Calculated properties

Calculations on SnSi2CGe2 in P3m1 with rev-vdW-DF2 yield a V/N of 18.4 Å³ per atom.

Calculations on Fe4Pd2AlBi in R3m with PET-OMat-S (machine-learned potential) yield a V/N of 15.0 Å³ per atom.

With SevenNet-l3i5 (machine-learned potential), we obtain for Ga7N2As5 in R3m a K_0 of 66 GPa.

In the lab, AuCu3 (Pm-3m) shows a formation enthalpy of -29 kJ/mol (320 K). With LAK, we obtain for L12 AuCu3 a ΔH_f of -0.04 eV/atom.

With DFT (PBEsol), we obtain for zinc blende SiGe in F-43m a ΔH_f of 0.02 eV/atom.

Calculations on CoNi4Si10 in I4/m (-2% biaxial strain in the (001) plane) with r2SCAN meta-GGA yield a V/N of 12.6 Å³ per atom.

In the lab, Cu (Fm-3m) shows a C44 of 75 GPa (cubic, single crystal, 298 K), a Poisson's ratio of 0.35 (298 K), a longitudinal speed of sound of 5010 m/s (298 K, rolled), a transverse speed of sound of 2325 m/s, or 2.325 km/s (298 K, annealed) and a Debye temperature of 320 K (approximate, rounded value). Calculations on Cu in Fm-3m with DFT (PBE) yield an elastic modulus C44 of 78.63 GPa, a Poisson's ratio (Hill) of 0.338, a polycrystalline longitudinal sound velocity of 4.845 km s⁻¹, an aggregate shear-wave velocity V_S of 2.398 km s⁻¹ and an elastic-constant Debye temperature T_D of 350.0 K.

Calculations on Nb3Cr3C4 in P4mm (at 2.5 GPa) with r2SCAN meta-GGA yield a V/N of 11.9 Å³ per atom.

Calculations on Dy2O2Te (dysprosium oxide telluride) in I4/mmm with DFT (PBE) yield a calculated bandgap of 0.00 eV.

With PW91, we obtain for NbAs (niobium monoarsenide) in I4_1md (+2% (110) biaxial strain, out-of-plane dimension fixed) a strain-induced change in total energy of 16.14 meV atom⁻¹ and an average in-plane normal stress (+ tensile, − compressive) of 7.198 GPa.

With DFT-LDA, we obtain for ZrSi5N8 in Pm a ΔH_f of -1.38 eV/atom.

With DFT (PBEsol), we obtain for lutetium tantalum oxide (Lu3TaO7) in C222_1 a ΔH_f of -3.45 eV/atom.

Calculations on In4Ga3As3Sb4 in Cm (pressurized to 4.5 GPa) with PET-OMat-S (machine-learned potential) yield a V/N of 28.2 Å³ per atom.

In the lab, unstrained Ba3N (P63/mcm) shows a = 7.642, c = 7.05 Å (293 K). With DFT (PBE), we obtain for barium nitride (Ba3N) in P6_3/mcm (uniaxial strain ε = +0.5% along [0001]) an a-axis lattice constant of 7.708 angstrom, a unit-cell parameter c of 7.092 angstrom, a ρ of 3.877 g/cm³, an average nearest-neighbor distance ⟨d_NN⟩ of 2.740 angstrom, a distance from barium to the closest atom in its first coordination shell of 2.740 angstrom and a largest Ba–ligand distance in the first coordination shell of 2.740 angstrom.

Calculations on Cu3GaN in Pm-3m (at 10 GPa) with r2SCAN meta-GGA yield a calculated bandgap of 0.00 eV.

Calculations on LiSrAlF6 (lithium strontium aluminum fluoride) in P312 with DFT (PBEsol) yield a lowest optical-branch frequency at the BZ center (negative for an imaginary mode) of 94.32 cm⁻¹.

Calculations on GeSi3O8 in C2 (uniaxial strain ε = -0.8% along [100]) with DFT-LDA yield an orientationally averaged effective hole mass (harmonic average) of 2.401 mₑ.

Experiment gives MoAlB (Cmcm) a volume of 11.61 Å³/atom (diffraction). Calculations on MoAlB MAB phase with r2SCAN meta-GGA yield a V/N of 11.6 Å³ per atom.

Calculations on a two-dimensional structure of SnS2 (tin(IV) sulfide) (+0.8% uniaxial strain along the shortest lattice vector) with PW91 yield a calculated bandgap of 1.50 eV.

With DFT (PBEsol), we obtain for sodium copper sulfide (NaCu3S2) in C2/m (remark: doubtful: the gap is so narrow that the bands may be inverted) an effective mass of electrons of 0.17 mₑ.

With DFT (PBEsol), we obtain for W4Mo3 in Fmm2 (+2% uniaxial strain along [010]) a largest W–ligand distance in the first coordination shell of 2.757 angstrom and a strain averaged over the two transverse directions of -0.567 %.

Calculations on Cu3SbTe4 in Pm-3m with revPBE (remark: doubtful) yield a density of states within about 0.2 eV of the Fermi energy of 0.552 states/eV per atom.

With DFT (PBEsol), we obtain for PtCd2Zn intermetallic in P4/mmm an elastic modulus C44 of 45.89 GPa.

In the lab, HfC (Fm-3m) shows a bulk modulus of 241 GPa (298 K). Calculations on rock salt hafnium monocarbide in Fm-3m with AM05 yield a K_0 of 255 GPa.

As measured, SrFBr (P4/nmm) has a = 4.217, c = 7.337 Å. With DFT (PBEsol), we obtain for matlockite-type SrFBr in P4/nmm a ρ of 4.854 g/cm³, an average nearest-neighbor distance ⟨d_NN⟩ of 2.730 angstrom, an a-axis lattice constant of 4.185 angstrom, a unit-cell parameter c of 7.288 angstrom and a Br-site bond length averaged over the 13 nearest neighbours of 3.386 angstrom.

With HSE06 hybrid DFT, we obtain for a two-dimensional structure of Cu2SeTe (remark: doubtful: this k-mesh is coarse for a metal) a work function φ of 6.00 eV.

Experimentally, TiO2 (P42/mnm) has a volume of 10.38 Å³/atom (diffraction). Calculations on TiO2 in P3221 with r2SCAN meta-GGA yield a V/N of 19.7 Å³ per atom.

Calculations on a two-dimensional structure of magnesium tin oxide (MgSn2O3) (uniaxial Δa/a_0 = +4% at fixed transverse dimensions, with a the shortest lattice vector) with DFT (PBE) (remark: doubtful) yield an orientationally averaged effective hole mass (harmonic average) of 6.186 mₑ.

With DFT (PBE), we obtain for lanthanum nickel silicide (La3Ni3Si7) in Amm2 an a-axis lattice constant of 4.225 angstrom, a unit-cell edge length b of 4.134 angstrom and a unit-cell parameter c of 26.21 angstrom.

With MACE-MPA-0+D3(BJ) (machine-learned potential), we obtain for YSc2InN4 in I-4m2 (-1% biaxial strain in the (001) plane) a V/N of 12.2 Å³ per atom.

With MACE-MPA-0 (machine-learned potential), we obtain for zirconium lead oxide (Zr2PbO3) in P-6m2 (remark: doubtful: it relaxed to a cell whose proportions differ from the given one's by over 8%) a V/N of 17.2 Å³ per atom.

Calculations on KGeI2Br in P4/mmm with SevenNet-0 (machine-learned potential) yield a V/N of 38.7 Å³ per atom.